* monoclinic InGa5Al2N8 in Cm: HSE06@PBE calculated electronic band gap 2.8 eV
* hexagonal silver chloride in P63mc: AM05 calculated electronic band gap 1.3 eV [lab value: AgCl (rock-salt, Fm-3m): band gap = 3.2 eV (300 K, indirect)]
* hexagonal YSc in P-6m2, biaxially strained by +2.4% in the (0001) plane: DFT-PBEsol calculated electronic band gap 0.0 eV
* 36R-zinc sulfide in R3m: PBEsol0 calculated electronic band gap 3.9 eV [lab value: ZnS (sphalerite, F-43m): band gap = 3.7 eV (0 K)]
* tetragonal ZrSnC2 in P-4m2: DFT (LDA) calculated electronic band gap 0.2 eV
* Heusler LiPd2Ge in Fm-3m: DFT-r2SCAN calculated electronic band gap 0.0 eV [lab value: band gap = 0 eV (a metal, no gap)]
* titanium disulfide, sheet: LDA (VWN) calculated electronic band gap 0.0 eV
* TiOCl, sheet, on the lattice of VOCl: DFT-PBE calculated electronic band gap 0.0 eV
* cubic cadmium phosphide in Pn-3m: DFT-HSE06 calculated electronic band gap 0.0 eV [lab value: Cd3P2 (P42/nmc): band gap = 0.5 eV (bulk)]
* cubic lithium selenide in Fm-3m, at 4 GPa: GW (G₀W₀@PBE) calculated electronic band gap 4.3 eV
* BaSrZr2O6 in Amm2, +4.5% biaxial strain in the (001) plane: DFT-PBEsol calculated electronic band gap 2.7 eV
* monoclinic aluminum tantalate in P2/c: DFT-PBE calculated electronic band gap 3.7 eV
* rhombohedral barium titanate: DFT-HSE06 calculated electronic band gap 4.0 eV [lab value: BaTiO3 (P4mm): band gap = 3.3 eV (n-type)]
* vacancy-ordered double perovskite rubidium hexachlorostannate: r²SCAN0 calculated electronic band gap 4.9 eV [lab value: optical gap = 4.42 eV (powder, diffuse reflectance)]
* rhombohedral NaLiClBr in R3m, at 1 GPa: GW (G₀W₀@PBE) calculated electronic band gap 7.1 eV
* orthorhombic AlBN2 in Amm2: PBE+D3(BJ) calculated electronic band gap 2.6 eV
* orthorhombic MgW in Cmmm, (001) biaxial strain, ε∥ = +1.5%, ε⊥ = 0: SCAN calculated electronic band gap 0.0 eV
* In3GaSe4 in P3m1, -1% biaxial strain in the (0001) plane: HSE06@PBE calculated electronic band gap 1.2 eV
* orthorhombic Pb2ZrSnO6 in Amm2: HSE06@PBE calculated electronic band gap 3.6 eV
* klockmannite CuSe in P63/mmc, at 2.5 GPa: DFT-PBEsol calculated electronic band gap 0.0 eV
* rhombohedral FeMg3S8 in R-3, biaxially strained by -4.5% in the (11-20) plane: DFT-PBE calculated electronic band gap 0.2 eV
* rhombohedral Sb2Se2Te in R-3m, biaxially strained by +2% in the (0001) plane: GW (G₀W₀@PBE) calculated electronic band gap 0.3 eV
* cubic LiIn in Pm-3m: revPBE+D3(BJ) calculated electronic band gap 0.0 eV
* monoclinic NbSn3S6Se2 in Cm: DFT-PBEsol calculated electronic band gap 0.0 eV
* monoclinic Pb3GeO4 in Cm: revTPSS calculated electronic band gap 1.3 eV
* B2 cesium auride, at 1 GPa: DFT (LDA) calculated electronic band gap 0.8 eV [lab value: CsAu (Pm-3m) at ambient pressure: band gap = 2.5 eV]
* VNbSe4 in P21/c, spins alternating (001) planes: HSEsol calculated electronic band gap 0.0 eV
* Ge2Pb3C3Sn2 in R3m: DFT-PBEsol calculated electronic band gap 0.0 eV
* rhombohedral WMn in R-3m: DFT-r2SCAN (remark: not the ground state) calculated electronic band gap 0.0 eV
* orthorhombic InAlPSb in Pmm2, biaxially strained by -0.75% in the (010) plane: WC calculated electronic band gap 0.2 eV
* monoclinic ordered W0.5Mo0.5Si2 in P2, biaxially strained by -2.4% in the (001) plane: DFT-PBE calculated electronic band gap 0.0 eV
* cubic strontium fluoride in Fm-3m: HSE06@PBE calculated electronic band gap 8.8 eV